compound  symmetry  system  theory  remark  result  lab value
YWC2  Pnma  point defect B_C (next to 2 W), 1 in 16  HSE06  -  density of states within about 0.4 eV of the Fermi level 0.243 states/eV per atom  -
L10 AuCu  -  point defect Pt_Cu, 1 in 16  r²SCAN  -  density of states within about 0.4 eV of the Fermi level 0.282 states/eV per atom  -
VB  Pnma  neutral N interstitial, 32-atom cell  mTASK  -  density of states within about 0.4 eV of the Fermi level 0.298 states/eV per atom  -
YRu4Sn6  I-42m  point defect In_Sn (site 1 of 2), 1 in 18  r²SCAN  -  density of states within about 0.4 eV of the Fermi level 0.632 states/eV per atom  -
SrFeSn3  Fmm2  -  r²SCAN  -  density of states within about 0.4 eV of the Fermi level 0.541 states/eV per atom; spin polarisation near the Fermi level -38.14 %; largest spin moment on one atom 2.061 μB  -
U2PN2  P-3m1  -  LDA  -  density of states within about 0.4 eV of the Fermi level 1.840 states/eV per atom; spin polarisation near the Fermi level 20.86 %; largest spin moment on one atom 0.427 μB  ordered moment 1.7 μB (for U, at 4 K, by neutron diffraction)
SrCa2Ni9  R-3m  -  SOGGA11  -  density of states within about 0.4 eV of the Fermi level 1.227 states/eV per atom; spin polarisation near the Fermi level -22.17 %; largest spin moment on one atom 0.310 μB  -
Sn6Sb2TeSe3  P-1  -  r²SCAN  -  density of states within about 0.4 eV of the Fermi level 0.450 states/eV per atom  -
NbRu2Al  Fm-3m  Cd substituting for Al, 1 in 8  r2SCAN+SOC  -  density of states within about 0.4 eV of the Fermi level 0.241 states/eV per atom  -
MoPt2-type WPt2  -  point defect Mg_W, 1 in 9  PBEsol  -  density of states within about 0.4 eV of the Fermi level 0.520 states/eV per atom  -
TaMo3SSe7  P3m1  -  rev-vdW-DF2  -  density of states within about 0.4 eV of the Fermi level 0.233 states/eV per atom  -
Ag2Cu  P3m1  point defect Pt_Ag (site 6 of 6), 1 in 24  HSE06  -  density of states within about 0.4 eV of the Fermi level 0.226 states/eV per atom  -
TaNb2C3  C2/m  neutral Nb vacancy (site 3 of 3), 36-atom cell  r²SCAN  -  density of states within about 0.4 eV of the Fermi level 0.281 states/eV per atom  -
Ca2Zn4InGa3  P-4m2  -  optB88-vdW  -  density of states within about 0.4 eV of the Fermi level 0.349 states/eV per atom  -
Zr2Ta3Ir  P6_3/mmc  point defect Ta_Ir^{0}, 36-atom cell  r2SCAN+SOC  doubtful: the average over energy may be far from the value at the Fermi level itself, and can even change the other way  density of states within about 0.4 eV of the Fermi level 0.721 states/eV per atom  -
Y3Ir2In4  P-6  Au substituting for Ir (next to 3 In and 6 Y), 8.33% Au  r²SCAN  -  density of states within about 0.4 eV of the Fermi level 0.522 states/eV per atom  -